Mn3GaP (Pm-3m) by SevenNet-l3i5 (machine-learned potential) (remark: not the ground state; without LO-TO splitting) => maximum zone-center phonon frequency (no LO-TO splitting) 580 cm-1
TaVO4 (Cmmm) by PBEsol => total magnetic moment per atom 0.32 μ_B/atom
GaAl5P2Sb4 (Cm, monoclinic) by PET-OMat-S (machine-learned potential) => volume 26.8 Å^3/atom
layered Li2MnO3 (C2/m, monoclinic) by MACE-MPA-0 (machine-learned potential) => volume 8.7 Å^3/atom [expt.: volume = 8.24 Å³/atom (diffraction)]
GeSb2STe3, 2D form, -1.5% in-plane uniaxial strain perpendicular to the shortest lattice vector by PBE (remark: doubtful) => IP 4.89 eV
NaLaHf2O6 (Amm2, orthorhombic), pressure: 6 GPa by MACE-MPA-0 (machine-learned potential) => volume 13.4 Å^3/atom
CuSn4 (Ccce), +2% biaxial strain in the (001) plane by CHGNet 0.3.0 (machine-learned potential) => volume 25.1 Å^3/atom
HfZr4O10 (R-3m, rhombohedral), pressure: 5 GPa by r2SCAN => calculated band gap 3.97 eV